DFT results

| Compound | Space group | Case | Method | Remark | Result | measured |
|---|---|---|---|---|---|---|
| RuCo3Si4 | R3, #146 | (0001)-plane biaxial strain: +2% | GGA-PBE | - | near-Fermi-level density of states (DOS, window half-width ≈ 0.2 eV) 0.615 states/eV per atom; spin polarization P close to the Fermi level -52.19 %; maximum spin magnetic moment on a single atom 0.285 μ_B; ΔE vs. the undeformed cell 10.23 meV/atom; half-trace of the in-plane stress tensor (compression negative) 6.802 GPa | - |
| TaVS5 | Pm, #6 | P = 2.5 GPa | GGA-PBEsol | - | volume 19.1 A^3/atom | - |
| Ba2HfPbO6 | Cmmm, #65 | using the Sr2HfPbO6 cell parameters | r²SCAN | doubtful | hole effective mass (harmonic mean over directions) 0.564 m₀ | - |
| CrSi2 | P6422 | +1.2% uniaxial strain along [0001] | GGA-PBEsol | - | volume 11.7 A^3/atom | unstrained CrSi2 (P6422): volume 12.02 Å³/atom (diffraction) |
| OsBC | P-6m2, #187 | - | GGA-PBE | - | density 12.48 g cm⁻³; ⟨d_NN⟩ 1.946 Å; lattice parameter a 2.709 Å; c lattice constant 4.459 Å; avg. NN distance at the Os site (12 neighbors) 2.716 Å | - |
| HfZrTi2O8 | P-4m2, #115 | (110)-plane biaxial strain: -1.6% | GGA-PBEsol | - | ΔE vs. the undeformed cell 4.215 meV/atom; half-trace of the in-plane stress tensor (compression negative) -3.168 GPa | - |
| LaYAl2O6 | P4/mmm, #123 | - | MACE-MPA-0 (machine-learned potential) | - | bulk modulus B 194 GPa | - |
| PdPtSeTe | Pmm2, #25 | - | r²SCAN | doubtful: it includes the strain energy of another functional's geometry | formation energy from the elements -0.32 eV atom⁻¹ | - |
| Nb6BiSb | Pm-3, #200 | - | r²SCAN | - | near-Fermi-level density of states (DOS, window half-width ≈ 0.2 eV) 0.415 states/eV per atom | - |
| CoCu2 | I4/mmm, #139 | strained +3.6% in shear between [001] and [100] | GGA-PBE | - | magnetization M 0.53 μB per atom | - |
| zinc-blende AlP | F-43m | - | r²SCAN | - | volume 20.5 A^3/atom | - |
| R-niobia | - | - | PBE+U | - | electron effective mass 0.63 m₀ | Nb2O5 (phase not stated): electron mass 3 m_e (density-of-states) |
| Co2Pt5NiSi8 | Cm, #8 | - | GGA-PBEsol | - | near-Fermi-level density of states (DOS, window half-width ≈ 0.4 eV) 0.252 states/eV per atom | - |
| NbWRu2O8 | P2/m, #10 | - | PET-OMat-S (machine-learned potential) | doubtful: it relaxed to a cell whose proportions differ from the given one's by over 8% | volume 11.5 A^3/atom | - |
| LiScSTe | Pmm2, #25 | -3% biaxial strain in (001), no Poisson relaxation | GGA-PBEsol | without LO-TO splitting | highest Γ-point phonon frequency 455 cm⁻¹ | - |
| ordered Cd0.5Hg0.5Br2 | P-4m2, #115 | - | r2SCAN+D3(BJ) | - | calculated minimum direct energy gap 2.160 eV | - |
| Sn5S2Se2Te | Imm2, #44 | (010)-plane biaxial strain: +0.75% | GGA-PBEsol | - | longest Sn–neighbour distance in the first coordination sphere 3.174 Å; lattice strain perpendicular to the (010) planes -0.103 % | - |
| rock-salt VN | Fm-3m | - | GGA-PBE | - | volume 8.8 A^3/atom | volume 8.77 Å³/atom (diffraction) |
| BaIn2HfO6 | P4/mmm, #123 | - | MACE-MPA-0 (machine-learned potential) | without LO-TO splitting | highest Γ-point phonon frequency 733 cm⁻¹ | - |
| WMoS2Te2 | P-6m2, #187 | (0001)-plane biaxial strain: +1.6% | LDA (VWN) | - | calculated bandgap energy 0.00 eV | - |
| moissanite-6H (carborundum) | - | input structure in space group P63mc | GGA-PBEsol | - | density 3.223 g cm⁻³; ⟨d_NN⟩ 1.885 Å; lattice parameter a 3.078 Å; c lattice constant 15.10 Å; shortest Si nearest-neighbor distance 1.884 Å | density 3.21 g/cm³ (6H), a = 3.081, c = 15.092 Å (6H) |
| ordered NiGe0.25Si0.75 | P2_1, #4 | - | GGA-PBE | - | near-Fermi-level density of states (DOS, window half-width ≈ 0.4 eV) 0.281 states/eV per atom | - |
| B2 CaCd | - | - | GGA-PBEsol | - | formation energy from the elements -0.36 eV atom⁻¹ | - |
| TaMoS3Se | P3m1 | - | PBE+D3(BJ) | - | volume 18.7 A^3/atom | - |